Neutral Ge on the Se site (Ge_Se) (site 1 of 3) in La3CuGeSe7 in No. 173 (24-atom supercell) was studied in r2SCANh, where its calculated width of the largest electronic gap close to E_F equals 1.140 eV, its calculated occupied-unoccupied gap equals 1.140 eV, its total magnetization of the cell equals 2 μ_B and its largest on-site spin moment equals 0.587 μ_B. As measured, undoped La3CuGeSe7 (hexagonal, P63) has a band gap of 2.0 eV (approximate value).
Within rVV10, ScSn2SbSe5 in P3m1 is found to have a modulus of rigidity (Hill average) of 22.87 GPa, a modulus of elasticity (Hill average) of 58.34 GPa, an elastic constant C11 of 80.65 GPa, an elastic constant C12 of 27.64 GPa, an elastic constant C13 of 27.94 GPa and an elastic constant C33 of 63.80 GPa.
Within LAK, Hf2TiN2 in P2/m (remark: doubtful: it includes the strain energy of another functional's geometry) is found to have a formation enthalpy of -1.5 eV/atom.
Within optB88-vdW, the (110) surface of gamma-CuI in F-43m (6.3 Å film) is found to have a surface energy of 0.3 J/m².
Within DFT-r2SCAN, the (10-10) face of In3Al3SbP2As3 in No. 157 (18.6-Å-thick slab) is found to have a CBM depth below vacuum of 3.8 eV.
Within HSE06@PBE, a sheet of alpha-SnSe in Pnma (3 layers) is found to have an ionization energy of 4.6 eV. As measured, SnSe (orthorhombic (GeS-type, Pnma)) has an ionisation energy of 4.92 eV ((100) face, XPS secondary cut-off).
Within DFT-PBE, neutral H at an interstitial site (H_i) in Ti2CSn MAX phase (32-atom cell, chemical potentials of the pure elements) is found to have a ΔE_f of 0.7 eV.
The (0001) surface of HfSn2 in P6222 (12.6 Å film) was studied in PET-MAD-S 1.6 (machine-learned potential), where its surface energy equals 1.3 J/m².